DFT results

LDA gives CaZn3O4 (Amm2) (+1% biaxial strain in the (010) plane) (remark: doubtful) a hole mass (harmonic mean over directions) of 0.737 m_e.
r2SCAN+D3(BJ) gives HfPtS4 (P2/m) a shortest distance from S to its first shell of neighbours of 2.413 Å and a longest distance from S to its first shell of neighbours of 2.537 Å.
GFN1-xTB (tight binding) predicts that Ge5Si (Imm2) (+0.75% biaxial strain in the (001) plane) has a lowest optical phonon at the zone centre (negative if imaginary) of 66.90 cm⁻¹.
LDA gives simple cubic Sb (at 1 gigapascals) a volume of 27.7 Å³/atom. Experiment gives Sb (Pm-3m) at ambient pressure a volume of 31.55 Å³/atom (diffraction).
RPBE predicts that Co₂RuNi (P6̄m2, no. 187) (remark: not the ground state) has a net moment of 0.94 μB/atom.
PBE gives MoCo (R3̄m, no. 166) (biaxial ε∥ = +1.5%, (0001) plane) a volume of 13.7 Å³/atom.
PBEsol predicts that Cu2Mn2AsSb (P4mm) (+1.2% uniaxial strain along [001]) (remark: not the ground state) has a density of states within about 0.2 eV of the Fermi level of 0.619 states/eV per atom, a spin polarisation near the Fermi level of -37.17 %, a largest spin moment on one atom of 3.511 μB, an energy relative to the unstrained cell of 0.628 meV/atom and a uniaxial stress, positive in tension of 0.937 GPa.
LDA predicts that Ti₃Mo₃C₂O₄ (P3̄m1, no. 164) (remark: doubtful: the average over energy may be far from the value at the Fermi level itself, and can even change the other way) has a density of states within about 0.4 eV of the Fermi level of 0.548 states/eV per atom.
rev-vdW-DF2 gives MoSTe (R3m, no. 160) a lowest optical phonon at the zone centre (negative if imaginary) of 159.3 cm⁻¹.
PBEsol predicts that HfGeW2O10 (Pmm2) has an energy of formation of -2.24 eV/atom.
HSE06 gives a sheet of WSeTe (remark: doubtful) an ionization energy of 5.67 eV.
PBE predicts that ordered Ge₁.₅Si₁.₅N₄ (C2, no. 5) (biaxial ε∥ = +1.2%, (010) plane) (remark: doubtful) has a hole mass (harmonic mean over directions) of 1.436 m_e and an energy relative to the unstrained cell of 2.910 meV/atom.